DFT results

* KNH2 [P21/m]: r2SCAN+rVV10 elastic constant C46 0.5 GPa
* monoclinic V2O4(OH) [No. 12]: r2SCAN+U minimum oxygen–hydrogen bond distance d_min 0.98 Å, minimum vanadium–oxygen bond distance d_min 1.60 Å
* orthorhombic Mg3Zn2Ga2 [No. 71]: r2SCAN bulk modulus K 59 GPa
* trigonal VMoP2 [No. 164]: r2SCAN bulk modulus K 204 GPa
* rhombohedral Pb2CoTeO6 [No. 148]: r2SCAN+U ab-plane hole mass 2.8 m_e, hole eff. mass (c direction) 3.7 m_e
* monoclinic Pt2As [No. 12]: r2SCAN ε2 at 0.5 eV excluding the intraband (Drude) term 50, ε2 at 0.75 eV excluding the intraband (Drude) term 52, ε2 at 1 eV excluding the intraband (Drude) term 45, ε2 at 1.25 eV excluding the intraband (Drude) term 35, ε2 at 1.5 eV excluding the intraband (Drude) term 30, ε2 at 2 eV excluding the intraband (Drude) term 21
* monoclinic NaLiCuH3 [No. 11]: r2SCAN energy offset between the first and second valence bands 0.17 eV
* monoclinic NaHg(SO4)F [No. 15]: r2SCAN conduction-band effective mass 0.69 m_e
* tetragonal V2Pt9Al [No. 123]: r2SCAN normalized volume derivative of the magnetic moment, (V/M)(dM/dV) 1.48, bulk modulus of elasticity 252 GPa
* monoclinic SrYAuSe3 [No. 11]: r2SCAN+rVV10 elastic constant C11 60.1 GPa, elastic constant C12 28.9 GPa, elastic constant C13 48.5 GPa, elastic constant C22 112 GPa, elastic constant C23 38.3 GPa, elastic constant C33 72.5 GPa
* trigonal V2W4Mo3 [No. 164]: r2SCAN minimum tungsten–molybdenum bond distance d_min 2.69 Å, minimum vanadium–tungsten bond distance d_min 2.70 Å
* orthorhombic cadmium selenite (CdSeO3) [No. 62]: r2SCAN elastic constant C11 120 GPa, elastic constant C12 49.6 GPa, elastic constant C13 68.5 GPa, elastic constant C22 113 GPa, elastic constant C23 82.6 GPa, elastic constant C33 146 GPa
* CaYAuTe3 [P21/m]: r2SCAN+rVV10 conduction-band effective mass 0.35 m_e
* CrRhIr [I4mm]: r2SCAN 3d-projected electron count per Cr site in the occupied bands 4.9, band center ε_3d − EF of occupied Cr states -2.09 eV, 4d-projected electron count per Rh site in the occupied bands 8.2, band center ε_4d − EF of occupied Rh states -2.93 eV, 5d-projected electron count per Ir site in the occupied bands 7.9, band center ε_5d − EF of occupied Ir states -3.43 eV
* triclinic C6H6CdINO3 [No. 2]: r2SCAN+rVV10 energy above the hull (EAH) 163 meV per atom, atomization energy per atom 4.73 eV per atom, D_calc 2.78 g cm⁻³, ΔHf (incl. SOC) -0.479 eV per atom
* triclinic Ag14Mg2Te9 [No. 2]: r2SCAN+rVV10 electron DOS mass mde 0.060 m_e, effective density of states for electrons at T = 300 K 3.7e+17 cm⁻³, splitting between the lowest and second-lowest conduction bands 0.81 eV, hole eff. mass 0.42 m_e, density of states effective mass of holes 0.75 m_e, effective DOS Nv (T = 300 K) 1.6e+19 cm⁻³
* orthorhombic Sr2SnBi2 [No. 71]: r2SCAN+rVV10 total DOS at the Fermi energy calculated with SOC 0.40 per eV per atom
* triclinic Cu2HgI5 [No. 1]: r2SCAN+rVV10 total DOS at the Fermi energy calculated with SOC 0.49 per eV per atom
* Lu2O2(CO3) [Fmm2]: r2SCAN shifted to the HSE06 gap E_onset (direct absorption, α = 1/μm) 6.12 eV, theoretical energy difference ΔE (absorption onset minus band gap) 0.21 eV, E_onset (direct absorption, α = 10/μm) 7.26 eV, optical absorption coefficient for vertical transitions at a wavelength of 589 nm 0.00 per μm, limiting efficiency of a 0.5-micrometre-thick solar cell based on the direct absorption spectrum 0.0 %
* Ti(SeO3)2 [P21/c]: GW (G0W0 from r2SCAN) theoretical Eg^dir 4.66 eV, Z factor at the valence band edge 0.74, quasiparticle weight at the conduction band minimum 0.73, theoretical SOC-corrected band gap 4.59 eV, theoretical lowest direct bandgap including spin-orbit interaction 4.66 eV
* Th6Mn23-type Zr6Fe23: r2SCAN atomic volume 14.0 Å³/atom [experiment: volume = 13.77 Å³/atom (diffraction)]
* TlMgUBr6 [P-31c]: r2SCAN+U formation enthalpy -1.57 eV per atom
* orthorhombic ZrAl [No. 57]: r2SCAN NN Al–Al separation 2.69 Å, minimum zirconium–aluminum bond distance d_min 2.79 Å, NN Zr–Zr separation 2.85 Å
* Ag2P7 [C2/m]: r2SCAN mh* (17° from c*) 0.53 m_e, hole mass along the b-axis 1.5 m_e, effective hole mass along a direction 17° from the a axis 2.6 m_e
* tetragonal Mg2Co2Ga [No. 127]: r2SCAN atomic volume 15.1 Å³/atom
* rhombohedral FrBa2Zn2F9 [No. 160]: r2SCAN 5p-projected electron count per Ba site in the occupied bands 6.0, barium 5p band centre (filled states only, valence band top at zero) -9.78 eV, 3d-projected electron count per Zn site in the occupied bands 10, zinc 3d band centre (filled states only, valence band top at zero) -2.98 eV, 2p-projected electron count per F site in the occupied bands 5.8, fluorine 2p band centre (filled states only, valence band top at zero) -2.10 eV
* C5H6MnN8 [Fdd2]: r2SCAN+rVV10 minimum carbon–hydrogen bond distance d_min 1.08 Å, NN N–N separation 1.15 Å, minimum carbon–nitrogen bond distance d_min 1.33 Å, minimum manganese–nitrogen bond distance d_min 2.14 Å
* rhombohedral K3Bi3PuS8 [No. 166]: r2SCAN+rVV10 energy above the hull (EAH) 19 meV per atom, atomization energy per atom 3.69 eV per atom, D_calc 4.87 g cm⁻³, ΔHf (incl. SOC) -1.046 eV per atom
* Fe5PdPt6 [Cmmm]: r2SCAN minimum iron–platinum bond distance d_min 2.62 Å, NN Fe–Fe separation 2.64 Å, minimum palladium–platinum bond distance d_min 2.71 Å
* monoclinic Mg8In2Ga [No. 12]: r2SCAN plasma frequency 6.77 eV, RMS Fermi velocity 10.1 ×10⁵ m/s, ρ0λ product 11.4 ×10⁻¹⁶ Ω m², lowest Drude plasma frequency 6.65 eV, largest intraband plasma frequency 6.87 eV, ρλ product along the best axis 11.1 ×10⁻¹⁶ Ω m²
* monoclinic Ce6B2C3Br3 [No. 10]: r2SCAN plasma frequency 1.06 eV, RMS Fermi velocity 1.39 ×10⁵ m/s, ρ0λ product 81.1 ×10⁻¹⁶ Ω m², lowest Drude plasma frequency 0.43 eV, largest intraband plasma frequency 1.65 eV, ρλ product along the best axis 43.8 ×10⁻¹⁶ Ω m²
* cubic Cs2AgYF6 [No. 225]: HSE06 theoretical Eg^dir 5.58 eV, theoretical SOC-corrected band gap 5.25 eV